First-principles data

Q: What does r2SCAN meta-GGA give for Be2Cu (space group Fd-3m) (at 9 GPa)?
A: The volume per atom is 8 Å³ per atom.

Task: estimate the r2SCAN meta-GGA result for Pt3VO4F3 (space group R3, #146).
Answer: total magnetic moment per atom 0.0 Bohr magnetons per atom

Q: What does DFT (PBEsol) give for Na2MgSn (space group P63/mmc, #194) (-1.5% biaxial strain in the (0001) plane)?
A: The lattice constant a is 4.944 Å, the unit-cell parameter c is 10.01 Å, the crystal density is 2.962 g cm⁻³, the mean nearest-neighbour distance is 3.062 Å, the shortest Sn–X distance (X in the first shell) is 2.855 Å and the longest center-to-vertex distance in the Sn coordination polyhedron is 2.855 Å.
In the lab, unstrained Na2MgSn (P63/mmc) shows a = 5.049, c = 10.095 Å (293 K, diffraction).

Q: What does DFT (PBEsol) give for VAlO3 (space group R-3) (-3% biaxial strain in the (0001) plane)?
A: The lattice constant a is 4.697 Å, the unit-cell parameter c is 13.97 Å, the crystal density is 4.701 g cm⁻³, the mean nearest-neighbour distance is 1.856 Å, the shortest V–X distance (X in the first shell) is 1.967 Å and the longest center-to-vertex distance in the V coordination polyhedron is 2.017 Å.

Q: What does DFT (PBE) give for SnPbSi6 (space group R3m, #160)?
A: The modulus of rigidity (Hill average) is 39.93 GPa, the modulus of elasticity (Hill average) is 99.40 GPa, the elastic constant C11 is 126.0 GPa, the elastic constant C12 is 39.89 GPa, the elastic constant C13 is 32.67 GPa and the elastic constant C33 is 122.1 GPa.

Q: What does HSE06 hybrid DFT give for SnPb3Br8 (space group P-6m2, #187)?
A: The computed lowest direct bandgap is 3.361 eV.

Q: What does WC give for FePtNi2 (space group P4mm, #99)?
A: The computed E_g is 0.0 eV.

Task: estimate the DFT-LDA result for a 2D form of BiOI (bismuthyl iodide).
Answer: EA 4.9 eV

Q: What does optB88-vdW give for 3R-MoSSe (space group R3m) (-2% biaxial strain in the (0001) plane) (remark: without LO-TO splitting)?
A: The highest Γ-point phonon frequency is 428 cm-1.
In experiments on MoSSe (Janus 2H-type monolayer, P3m1), the highest zone-centre phonon is 441 cm⁻¹ (monolayer, 298 K, Raman).

Q: What does GFN1-xTB (tight binding) give for SnGe5Si10 (space group P1, #1)?
A: The volume per atom is 23 Å³ per atom.

Task: estimate the DFT (PBEsol) result for Bi2CuSn (space group C2/m, #12) (at 0.5 GPa) (remark: doubtful).
Answer: lattice constant a 5.600 Å

Task: estimate the PET-OMat-S (machine-learned potential) result for vacancy-ordered double perovskite cesium hexaiodostannate(IV) (+1% uniaxial strain along [111]).
Answer: volume per atom 49 Å³ per atom
Measurements on unstrained Cs2SnI6 (Fm-3m) find a volume of 43.67 Å³/atom (293 K, diffraction).

Q: What does DFT (PBE) give for γ-magnesium dihydride (space group Pbcn, #60) (-2% biaxial strain in the (001) plane) (remark: without LO-TO splitting)?
A: The highest Γ-point phonon frequency is 1499 cm-1.

Task: estimate the DFT (PBE) result for InAu3O2 (space group Pmma, #51) (remark: doubtful: the average over energy may be far from the value at the Fermi level itself, and can even change the other way).
Answer: density of electronic states g(E) within roughly 0.4 eV on either side of the Fermi level 0.183 states/eV per atom

Task: estimate the DFT (PBE) result for Pb2SnHfO6 (space group P4/mmm).
Answer: lattice constant a 5.837 Å, unit-cell parameter c 4.159 Å, crystal density 9.465 g cm⁻³, mean nearest-neighbour distance 2.237 Å and shortest Pb–X distance (X any atom) 2.918 Å

Q: What does revPBE give for layered perovskite SRO214 (space group I4/mmm, #139)?
A: The total magnetic moment per atom is 0.2 Bohr magnetons per atom.

Task: estimate the DFT (PBEsol) result for Cd10SSe9 (space group Cm, #8) (+1.5% shear strain between [010] and [100]).
Answer: harmonic mean of the directional hole effective masses 0.161 m_e, strain-induced change in total energy 0.358 meV atom⁻¹ and shear component of the stress tensor 0.274 GPa

Task: estimate the r2SCANh result for rhombohedral barium titanium oxide (space group R3m, #160) (-1.6% uniaxial strain along [0001]).
Answer: computed lowest direct bandgap 3.684 eV
In the lab, unstrained BaTiO3 (P4mm) shows a smallest direct gap of 3.05 eV (298 K, optical absorption).

Q: What does MACE-MPA-0 (machine-learned potential) give for Zr4Ti2NbN7 (space group R-3m, #166) (+1% biaxial strain in the (0001) plane, other dimensions held)?
A: The strain-induced change in total energy is 4.006 meV atom⁻¹ and the average of the two in-plane principal stresses (tension taken as positive) is 5.551 GPa.

Q: What does MACE-MPA-0 (machine-learned potential) give for NaInFe4O8 (space group F-43m, #216) (remark: not the ground state; without LO-TO splitting)?
A: The highest Γ-point phonon frequency is 598 cm-1.

Task: estimate the DFT (PBEsol) result for NbVN2 (space group Imm2, #44).
Answer: density of electronic states g(E) within roughly 0.4 eV on either side of the Fermi level 0.184 states/eV per atom and energy relative to the Pmm2 ordering -16.79 meV atom⁻¹

Task: estimate the rVV10 result for Hf2S3Se (space group P3m1, #156).
Answer: volume per atom 23 Å³ per atom

Task: estimate the SevenNet-0 (machine-learned potential) result for MgZnGe2O6 (space group R3).
Answer: modulus of rigidity (Hill average) 65.90 GPa, modulus of elasticity (Hill average) 174.3 GPa, elastic constant C11 316.7 GPa, elastic constant C12 140.4 GPa, elastic constant C13 85.08 GPa and elastic constant C33 246.6 GPa

Task: estimate the AM05 result for Cu2InAlO4 (space group P-3m1, #164).
Answer: volume per atom 12 Å³ per atom